With HSE06 hybrid DFT, we obtain for Nb₃Ra₂KO₁₀ in Pm, monoclinic a calculated minimum direct energy gap of 3.14 eV, a calculated band gap including spin-orbit coupling of 2.17 eV, a density of 6.36 g/cm3 and a decomposition energy (negative if stable) of 33 meV atom⁻¹.
Calculations on spinel Fe₂CdO₄ with r2SCAN meta-GGA yield a calculated minimum direct energy gap of 1.53 eV. In experiments on Fe2CdO4 (alloy, Fd-3m), the smallest direct gap is 2.1 eV (film, 130 nm, optical absorption).
With HSE06 hybrid DFT, we obtain for CdTl₂GeSe₄ in I4̄2m, tetragonal a calculated minimum direct energy gap of 1.24 eV. In experiments on CdTl2GeSe4 (I-42m), the band gap is 1.71 eV (tetragonal).
With HSE06 hybrid DFT, we obtain for RuKO₃ in R3̄m, rhombohedral a calculated minimum direct energy gap of 2.36 eV.
Calculations on Be₃S₂O₈Cl₂ in C222₁, orthorhombic with HSE06 hybrid DFT yield a calculated minimum direct energy gap of 7.82 eV, a density of 1.74 g/cm3 and a decomposition energy (negative if stable) of 9 meV atom⁻¹.
With HSE06 hybrid DFT, we obtain for Zn₂NBr in Pna2₁, orthorhombic a calculated minimum direct energy gap of 3.30 eV, a density of 5.08 g/cm3 and a decomposition energy (negative if stable) of -61 meV atom⁻¹. In experiments on Zn2NBr (Pna21), the band gap is 3.28 eV.
Calculations on matlockite-type SrBrF in P4/nmm with HSE06 hybrid DFT yield a calculated minimum direct energy gap of 6.39 eV, a density of 4.65 g/cm3 and a decomposition energy (negative if stable) of -31 meV atom⁻¹.
Calculations on Rb₇Br₉ in P2/m, monoclinic with HSE06 hybrid DFT yield a calculated minimum direct energy gap of 3.43 eV.
Calculations on BiSbO₃ in R3̄, rhombohedral with HSE06 hybrid DFT yield a calculated minimum direct energy gap of 3.62 eV.
Calculations on YK₂CsCl₆ in Fm3̄m, cubic with HSE06 hybrid DFT yield a calculated minimum direct energy gap of 5.59 eV.
With HSE06 hybrid DFT, we obtain for MgCaGe in Pnma, orthorhombic a calculated minimum direct energy gap of 0.37 eV, a density of 3.25 g/cm3 and a decomposition energy (negative if stable) of -129 meV atom⁻¹.
With r2SCAN meta-GGA, we obtain for LiCuC₂N₂ in P3m1, trigonal a calculated minimum direct energy gap of 2.14 eV.
With HSE06 hybrid DFT, we obtain for Sn₅N₂Se₁₀ in I4̄, tetragonal a calculated minimum direct energy gap of 2.63 eV.
With HSE06 hybrid DFT, we obtain for SnGa₂Si₂Te₃ in R3m, rhombohedral a calculated minimum direct energy gap of 1.09 eV.
With r2SCAN+U, we obtain for Co₂Ni₂ZnO₅ in I4/mmm, tetragonal a calculated minimum direct energy gap of 2.61 eV.
Calculations on MnMg₂H₇ in P4₂nm, tetragonal with HSE06 hybrid DFT yield a calculated minimum direct energy gap of 4.00 eV.